| formula | symmetry | case | method | remark | result | experimental value |
|---|---|---|---|---|---|---|
| FeCoAlB2 | Amm2, orthorhombic | - | r²SCAN | - | average Bader volume per Fe atom 11.4 Å3; average Bader volume per Co atom 11.7 Å3; average Bader volume per Al atom 5.8 Å3; average Bader volume per B atom 7.9 Å3 | - |
| Y4Ru3Pd | P4/mmm, tetragonal | - | r²SCAN | metallic, and in good metals electrons carry most of the heat | electronic thermal conductivity LσT at 300 K (Wiedemann–Franz) 100 W/m-K; K/G 2.50; v_l 4.68 km s⁻¹; transverse sound velocity 2.39 km s⁻¹; mean acoustic wave velocity 2.68 km s⁻¹; Debye temperature (Θ_D) 294 K; amorphous limit of the lattice thermal conductivity 0.72 W/m-K | - |
| Au2Si | Fm-3m, cubic | - | r²SCAN | - | N(E_F) with SOC 0.36 per eV per atom | - |
| Sc3BBi | Cmmm, orthorhombic | - | r²SCAN | - | resistivity–mean free path product along the worst axis 39.8 ×10⁻¹⁶ Ω m²; spin polarization P of the electric current 26 % | - |
| CoPdCu | P4/nmm | - | r²SCAN | - | number of electrons in occupied 3d states per Co atom 7.6; occupied Co 3d band center relative to the Fermi level -3.13 eV; number of electrons in occupied 4d states per Pd atom 9.4; occupied Pd 4d band center relative to the Fermi level -3.06 eV; number of electrons in occupied 3d states per Cu atom 9.8; occupied Cu 3d band center relative to the Fermi level -2.55 eV | - |
| Pd3ZnB | Cmmm, orthorhombic | - | r²SCAN | - | λ at the reflectance dip 740 nm; reflectance at the dip minimum 50 % | - |
| Zr6RuSn2 | P-62m | 119Sn Mössbauer spectrum | r²SCAN | - | tin isomer shift referenced to SnO2 or CaSnO3 1.72 mm/s; Sn Mössbauer ΔE_Q -1.37 mm/s; Sn-site V_zz 16.6 ×10²¹ V/m²; asymmetry parameter of the electric field gradient at Sn 0.00 | - |
| Tl2US3 | P21/m, monoclinic | - | r²SCAN+rVV10 | - | maximum spin moment within an atomic sphere 1.86 μB | - |
| Mg2HfZrN4 | P2/m | - | r²SCAN | - | c-axis hole mass m_h,c 0.85 m₀; m_h* (∥ b) 0.86 m₀; hole effective mass along a* 0.90 m₀ | - |
| ordered Sc2Te2.5Se0.5 | C2/m, monoclinic | - | r²SCAN+rVV10 | - | plasma frequency ω_p 1.40 eV; v_F,rms 3.47 ×10⁵ m/s; ρ_0 × λ 92.6 ×10⁻¹⁶ Ω m²; ħω_p,min 1.09 eV; ħω_p (max) 1.67 eV; ρλ along the most favorable axis 69.5 ×10⁻¹⁶ Ω m² | - |
| Li2Mo4O13 | P-1, triclinic | - | r²SCAN | - | average Bader charge of Li 0.92 e; average Bader charge of Mo 2.79 e; average Bader charge of O -1.00 e | - |
| SrCa2RhO5 | Immm, orthorhombic | - | r²SCAN | - | average Bader volume per Sr atom 17.3 Å3; average Bader volume per Ca atom 11.7 Å3; average Bader volume per Rh atom 10.2 Å3; average Bader volume per O atom 13.7 Å3 | - |
| K2Na2Gd4Nb2O13 | C2/c, monoclinic | - | r²SCAN shifted to the HSE06 gap | - | E_onset (direct absorption, α = 1/μm) 5.57 eV; calculated absorption edge offset above E_g 0.08 eV; E_onset (direct absorption, α = 10/μm) 5.80 eV; direct absorption coefficient at 589 nm 0.00 per μm; ideal solar cell efficiency for a 0.5 μm thick absorber with direct absorption only 0.0 % | - |
| WC-type VN | - | - | r²SCAN | - | bare Drude plasma energy 1.62 eV; lowest of the three principal unscreened plasma energies 1.49 eV; first (lowest) plasmon energy 14.17 eV; solar absorptance α_s (opaque) 51 %; visible light transmission (VLT) through a 10 nm film 18 %; spectral width of the hyperbolic regime 0.00 eV | VN (Fm-3m): plasma energy 6.4 eV (film, 300 nm, spectroscopic ellipsometry) |
| Ba4FeTa10O30 | Imm2 | - | r²SCAN+U | - | average Bader volume per Ba atom 22.8 Å3; average Bader volume per Fe atom 10.3 Å3; average Bader volume per Ta atom 9.0 Å3; average Bader volume per O atom 13.8 Å3 | - |
| Cs3SrSn2Br9 | P-3m1, trigonal | - | r²SCAN+rVV10 | - | effective mass of conduction electrons within the a–b plane 0.43 m₀; c-axis electron effective mass 0.62 m₀ | - |
| Sr3GaSn2 | Pnma, orthorhombic | - | r²SCAN | - | N(E_F) with SOC 0.52 per eV per atom | - |
| Ca2VO4 | I-42d | - | r²SCAN+U shifted to the HSE06 gap | - | RI (long-wavelength limit) 1.82; ε_inf 3.30; refractive index at 589 nm 1.85; long-wavelength Δn 0.086; double refraction for 589 nm light 0.090; reciprocal dispersive power 32 | - |
| BaFeO3 | P63/mmc, hexagonal | - | r²SCAN+U | - | number of electrons in occupied 5p states per Ba atom 5.9; occupied Ba 5p band center relative to the Fermi level -10.81 eV; number of electrons in occupied 3d states per Fe atom 5.7; occupied Fe 3d band center relative to the Fermi level -5.95 eV; number of electrons in occupied 2p states per O atom 5.1; occupied O 2p band center relative to the Fermi level -2.61 eV | - |
| C10H8O5 | P-1, triclinic | - | r²SCAN+rVV10 | - | volume per atom 9.7 Å^3/atom | volume 10.29 Å³/atom (150 K, diffraction) |
| Ti4CBi2 | Pbam, orthorhombic | - | r²SCAN | - | calculated band gap in the presence of spin-orbit coupling 0.00 eV | - |
| VRuGe | P-3m1 | - | r²SCAN | - | average Bader charge of V 0.96 e; average Bader charge of Ru -0.82 e; average Bader charge of Ge -0.14 e | - |
| C6H6N4O8 | P-1, triclinic | - | r²SCAN+rVV10 | - | ΔH_f -0.31 eV/atom | - |
| BaSrLaWO6 | P-1 | - | r²SCAN+U | - | C24 0.2 GPa; C25 -1.6 GPa; C26 7.4 GPa; C34 -1.9 GPa; C35 -2.0 GPa; C36 6.7 GPa | - |